Simulation summary

Q: What does phonons alone in PBEsol, with the spins held in order, at 300 K give for AlCo₄Mn₂Nb in P4/mmm, no. 123?
A: The resistivity due to electron-phonon scattering at room temperature is 23.02 μΩ-cm.

Q: What does phonons alone in r2SCAN, at 300 K give for C11b NbSi₂ in I4/mmm, no. 139 (spin-orbit: if heavy)?
A: The resistivity due to electron-phonon scattering at room temperature is 11.80 μΩ-cm and the electronic mean free path ℓ at room temperature from r²SCAN, with any spin–orbit coupling correction included is 11.5 nm.
Experiment gives NbSi2 (P6222) a resistivity of 50.4 μΩ cm (295 K).

Q: What does phonons alone in r2SCAN, at 300 K give for Ni2Cu5Be in P4/mmm (spin-orbit: if heavy)?
A: The resistivity due to electron-phonon scattering at room temperature is 3.25 μΩ-cm and the electronic mean free path ℓ at room temperature from r²SCAN, with any spin–orbit coupling correction included is 25.1 nm.

Task: estimate the the Boltzmann equation for a metal (on r2SCAN's electron-phonon coupling, with PBEsol's spin-orbit correction) result for Mg2Ti3WN6 in R3m (spin-orbit: if heavy).
Answer: resistivity due to electron-phonon scattering at room temperature 107.58 μΩ-cm, r2SCAN electron-phonon resistivity at room temperature in the lowest-resistivity direction, including any SOC correction 73.81 μΩ-cm, maximum-to-minimum directional resistivity ratio from r2SCAN with any spin-orbit coupling correction 17.16, electronic mean free path ℓ at room temperature from r²SCAN, with any spin–orbit coupling correction included 2.8 nm, τ_Drude (300 K, r2SCAN, SOC-corrected where applicable) 5.8 fs and electrical resistivity of a square nanowire 8 nm wide at room temperature (r2SCAN, with any SOC correction) 85.3 μΩ-cm

Task: estimate the phonons alone in PBEsol, with the spins held in order, at 300 K result for Co₂FeMn₂ in I4/mmm, no. 139.
Answer: resistivity due to electron-phonon scattering at room temperature 24.87 μΩ-cm and electronic mean free path ℓ (300 K, phonon scattering only) 14.0 nm

Task: estimate the phonons alone in r2SCAN, at 300 K result for InTi₄C₃ in P6₃/mmc, no. 194 (spin-orbit: if heavy).
Answer: resistivity due to electron-phonon scattering at room temperature 18.97 μΩ-cm and electronic mean free path ℓ at room temperature from r²SCAN, with any spin–orbit coupling correction included 12.5 nm

Task: estimate the phonons alone in r2SCAN, at 300 K result for AlZnNi₂ in Fm-3m, no. 225 (spin-orbit: if heavy).
Answer: resistivity due to electron-phonon scattering at room temperature 6.07 μΩ-cm and electronic mean free path ℓ at room temperature from r²SCAN, with any spin–orbit coupling correction included 15.0 nm

Task: estimate the phonons alone in PBEsol, with the spins held in order, at 300 K result for Au₃Mn in Pm-3m, no. 221.
Answer: resistivity due to electron-phonon scattering at room temperature 18.94 μΩ-cm and electronic mean free path ℓ (300 K, phonon scattering only) 6.9 nm

Q: What does phonons alone in r2SCAN, at 300 K give for Mo₄Ti₃C₇ in P3m1, no. 156 (spin-orbit: if heavy)?
A: The resistivity due to electron-phonon scattering at room temperature is 27.84 μΩ-cm and the electronic mean free path ℓ at room temperature from r²SCAN, with any spin–orbit coupling correction included is 13.3 nm.

Q: What does phonons alone in r2SCAN, at 300 K give for MgSc₂B₆ in P6/mmm, no. 191 (spin-orbit: if heavy)?
A: The resistivity due to electron-phonon scattering at room temperature is 13.68 μΩ-cm and the electronic mean free path ℓ at room temperature from r²SCAN, with any spin–orbit coupling correction included is 14.1 nm.

Q: What does phonons alone in r2SCAN, at 300 K give for Sc6VB8N3 in P-3m1 (spin-orbit: if heavy)?
A: The resistivity due to electron-phonon scattering at room temperature is 20.13 μΩ-cm and the electronic mean free path ℓ at room temperature from r²SCAN, with any spin–orbit coupling correction included is 14.8 nm.

Q: What does phonons alone in r2SCAN, at 300 K give for TiZrMgB₆ in P6mm, no. 183 (spin-orbit: if heavy)?
A: The resistivity due to electron-phonon scattering at room temperature is 6.42 μΩ-cm and the electronic mean free path ℓ at room temperature from r²SCAN, with any spin–orbit coupling correction included is 44.2 nm.

Task: estimate the phonons alone in PBEsol, with the spins held in order, at 300 K result for Co6Ni9Ga in P-6m2.
Answer: resistivity due to electron-phonon scattering at room temperature 5.66 μΩ-cm and electronic mean free path ℓ (300 K, phonon scattering only) 30.2 nm

Task: estimate the the Boltzmann equation for a metal (on r2SCAN's electron-phonon coupling, with PBEsol's spin-orbit correction) result for TaB in I4₁/amd, no. 141 (spin-orbit: if heavy).
Answer: resistivity due to electron-phonon scattering at room temperature 15.97 μΩ-cm, r2SCAN electron-phonon resistivity at room temperature in the lowest-resistivity direction, including any SOC correction 15.66 μΩ-cm, maximum-to-minimum directional resistivity ratio from r2SCAN with any spin-orbit coupling correction 1.03, electronic mean free path ℓ at room temperature from r²SCAN, with any spin–orbit coupling correction included 12.2 nm, τ_Drude (300 K, r2SCAN, SOC-corrected where applicable) 18.3 fs and electrical resistivity of a square nanowire 8 nm wide at room temperature (r2SCAN, with any SOC correction) 31.8 μΩ-cm
When TaB (Cmcm) is measured, the resistivity is 100 μΩ cm (293 K).

Task: estimate the phonons alone in r2SCAN, at 300 K result for Cu₂ScSi₂ in I4/mmm, no. 139 (spin-orbit: if heavy).
Answer: resistivity due to electron-phonon scattering at room temperature 9.79 μΩ-cm and electronic mean free path ℓ at room temperature from r²SCAN, with any spin–orbit coupling correction included 19.6 nm

Task: estimate the the Boltzmann equation for a metal (on r2SCAN's electron-phonon coupling, with PBEsol's spin-orbit correction) result for Mg2HfN2 in R-3m (spin-orbit: if heavy).
Answer: resistivity due to electron-phonon scattering at room temperature 13.34 μΩ-cm, r2SCAN electron-phonon resistivity at room temperature in the lowest-resistivity direction, including any SOC correction 9.77 μΩ-cm, maximum-to-minimum directional resistivity ratio from r2SCAN with any spin-orbit coupling correction 5.07, electronic mean free path ℓ at room temperature from r²SCAN, with any spin–orbit coupling correction included 27.1 nm, τ_Drude (300 K, r2SCAN, SOC-corrected where applicable) 32.5 fs and electrical resistivity of a square nanowire 8 nm wide at room temperature (r2SCAN, with any SOC correction) 28.5 μΩ-cm

Task: estimate the phonons alone in r2SCAN, at 300 K result for Mo₅SiP₄ in P-6m2, no. 187 (spin-orbit: if heavy).
Answer: resistivity due to electron-phonon scattering at room temperature 15.89 μΩ-cm and electronic mean free path ℓ at room temperature from r²SCAN, with any spin–orbit coupling correction included 7.8 nm

Q: What does phonons alone in PBEsol, with the spins held in order, at 300 K give for GaFe₂ in P-3m1, no. 164?
A: The resistivity due to electron-phonon scattering at room temperature is 6.80 μΩ-cm and the electronic mean free path ℓ (300 K, phonon scattering only) is 19.4 nm.

Task: estimate the the Boltzmann equation for a metal (on r2SCAN's electron-phonon coupling, with PBEsol's spin-orbit correction) result for Th₃Ca₂BAs₃ in P6₃/mcm, no. 193 (spin-orbit: if heavy).
Answer: resistivity due to electron-phonon scattering at room temperature 164.57 μΩ-cm, r2SCAN electron-phonon resistivity at room temperature in the lowest-resistivity direction, including any SOC correction 102.52 μΩ-cm, maximum-to-minimum directional resistivity ratio from r2SCAN with any spin-orbit coupling correction 2.30, electronic mean free path ℓ at room temperature 2.2 nm, τ_Drude (300 K, r2SCAN, SOC-corrected where applicable) 8.4 fs and electrical resistivity of a square nanowire 8 nm wide at room temperature (r2SCAN, with any SOC correction) 120.9 μΩ-cm

Q: What does phonons alone in r2SCAN, at 300 K give for Sc3ON in Fddd (spin-orbit: if heavy)?
A: The resistivity due to electron-phonon scattering at room temperature is 42.19 μΩ-cm and the electronic mean free path ℓ at room temperature is 6.0 nm.

Task: estimate the the Boltzmann equation for a metal (on r2SCAN's electron-phonon coupling, with PBEsol's spin-orbit correction) result for MnTa in Pm-3m, no. 221 (spin-orbit: if heavy).
Answer: resistivity due to electron-phonon scattering at room temperature 5.02 μΩ-cm, r2SCAN electron-phonon resistivity at room temperature in the lowest-resistivity direction, including any SOC correction 5.02 μΩ-cm, maximum-to-minimum directional resistivity ratio from r2SCAN with any spin-orbit coupling correction 1.00, electronic mean free path ℓ at room temperature from r²SCAN, with any spin–orbit coupling correction included 40.6 nm, τ_Drude (300 K, r2SCAN, SOC-corrected where applicable) 51.2 fs and electrical resistivity of a square nanowire 8 nm wide at room temperature (r2SCAN, with any SOC correction) 27.5 μΩ-cm

Task: estimate the the Boltzmann equation for a metal (on r2SCAN's electron-phonon coupling, with PBEsol's spin-orbit correction) result for ZrHf₂B₂C₂ in R3m, no. 160 (spin-orbit: if heavy).
Answer: resistivity due to electron-phonon scattering at room temperature 14.40 μΩ-cm, r2SCAN electron-phonon resistivity at room temperature in the lowest-resistivity direction, including any SOC correction 13.44 μΩ-cm, maximum-to-minimum directional resistivity ratio from r2SCAN with any spin-orbit coupling correction 1.11, electronic mean free path ℓ at room temperature from r²SCAN, with any spin–orbit coupling correction included 18.0 nm, τ_Drude (300 K, r2SCAN, SOC-corrected where applicable) 21.3 fs and electrical resistivity of a square nanowire 8 nm wide at room temperature (r2SCAN, with any SOC correction) 42.7 μΩ-cm

Q: What does phonons alone in PBEsol, with the spins held in order, at 300 K give for Mn3Co3GeSiP in P-6?
A: The resistivity due to electron-phonon scattering at room temperature is 47.25 μΩ-cm and the electronic mean free path ℓ (300 K, phonon scattering only) is 7.2 nm.

Task: estimate the phonons alone in r2SCAN, at 300 K result for WC-type VN in P-6m2 (spin-orbit: if heavy).
Answer: resistivity due to electron-phonon scattering at room temperature 20.02 μΩ-cm and electronic mean free path ℓ at room temperature from r²SCAN, with any spin–orbit coupling correction included 38.4 nm
As measured, VN (cubic (A1), Fm-3m) has a resistivity of 86 μΩ cm.

Task: estimate the phonons alone in PBEsol, with the spins held in order, at 300 K result for Mn2Fe3Al3 in C2/m.
Answer: resistivity due to electron-phonon scattering at room temperature 34.04 μΩ-cm and electronic mean free path ℓ (300 K, phonon scattering only) 5.3 nm

Task: estimate the phonons alone in PBEsol, with the spins held in order, at 300 K result for IrFe in P4/mmm, no. 123.
Answer: resistivity due to electron-phonon scattering at room temperature 19.06 μΩ-cm and electronic mean free path ℓ (300 K, phonon scattering only) 4.2 nm

Task: estimate the phonons alone in r2SCAN, at 300 K result for Sc12C5S7 in P-31m (spin-orbit: if heavy).
Answer: resistivity due to electron-phonon scattering at room temperature 30.51 μΩ-cm and electronic mean free path ℓ at room temperature from r²SCAN, with any spin–orbit coupling correction included 11.0 nm

Q: What does the Boltzmann equation for a metal (on r2SCAN's electron-phonon coupling, with PBEsol's spin-orbit correction) give for Ti3WC4 in P63/mmc (spin-orbit: if heavy)?
A: The resistivity due to electron-phonon scattering at room temperature is 38.68 μΩ-cm, the r2SCAN electron-phonon resistivity at room temperature in the lowest-resistivity direction, including any SOC correction is 28.78 μΩ-cm, the maximum-to-minimum directional resistivity ratio from r2SCAN with any spin-orbit coupling correction is 4.30, the electronic mean free path ℓ at room temperature from r²SCAN, with any spin–orbit coupling correction included is 24.9 nm, the τ_Drude (300 K, r2SCAN, SOC-corrected where applicable) is 43.0 fs and the electrical resistivity of a square nanowire 8 nm wide at room temperature (r2SCAN, with any SOC correction) is 80.7 μΩ-cm.

Q: What does phonons alone in r2SCAN, at 300 K give for VSc₂C₂N in P6₃/mmc, no. 194 (spin-orbit: if heavy)?
A: The resistivity due to electron-phonon scattering at room temperature is 21.43 μΩ-cm and the electronic mean free path ℓ at room temperature from r²SCAN, with any spin–orbit coupling correction included is 7.5 nm.

Task: estimate the phonons alone in PBEsol, with the spins held in order, at 300 K result for Al₂CoMn in I4/mmm, no. 139.
Answer: resistivity due to electron-phonon scattering at room temperature 34.95 μΩ-cm and electronic mean free path ℓ (300 K, phonon scattering only) 5.1 nm

Q: What does phonons alone in PBEsol, with the spins held in order, at 300 K give for Fe3Co2Al in P4/mmm?
A: The resistivity due to electron-phonon scattering at room temperature is 11.40 μΩ-cm and the electronic mean free path ℓ (300 K, phonon scattering only) is 15.3 nm.

Task: estimate the phonons alone in r2SCAN, at 300 K result for Sc₂AsSe in P4/mmm, no. 123 (spin-orbit: if heavy).
Answer: resistivity due to electron-phonon scattering at room temperature 20.26 μΩ-cm and electronic mean free path ℓ at room temperature from r²SCAN, with any spin–orbit coupling correction included 7.8 nm